- Cr$_{2}$UO$_{6}$ (P$\bar{3}$1m, trigonal): r²SCAN r²SCAN-calculated μ_0M_s 0.00 T
- AgIn3Bi (P4/nmm): r²SCAN atomic volume 27.1 Å³ per atom
- PbBe(OH)$_{4}$ (P2$_{1}$, monoclinic), compare: mixture: GGA-PBEsol V$_{PBEsol}$ 9.01 Å³ per atom, E$_{f}$ (PBEsol) -1.408 eV per atom
- LuYCo$_{2}$Ge$_{4}$ (Pmma, orthorhombic): r²SCAN E$_{form}$ -0.56 eV per atom
- Cs$_{2}$LiMoCl$_{6}$ (P$\bar{3}$m1, trigonal): r²SCAN+U+rVV10 density 3.56 g/cm^3
- TiNF (titanium nitride fluoride) (Pmmn, orthorhombic): r²SCAN+D3 density 3.95 g/cm^3, formation energy with respect to competing phases 37 meV per atom
- Ga(IO$_{3}$)$_{3}$ (gallium iodate) (P6$_{3}$, hexagonal): r²SCAN+rVV10 atomic volume 14.2 Å³ per atom [experiment: volume 14.56 Å³/atom (290 K, diffraction)]
- Mo$_{2}$FeB (Cmcm, orthorhombic): r²SCAN E$_{form}$ -0.04 eV per atom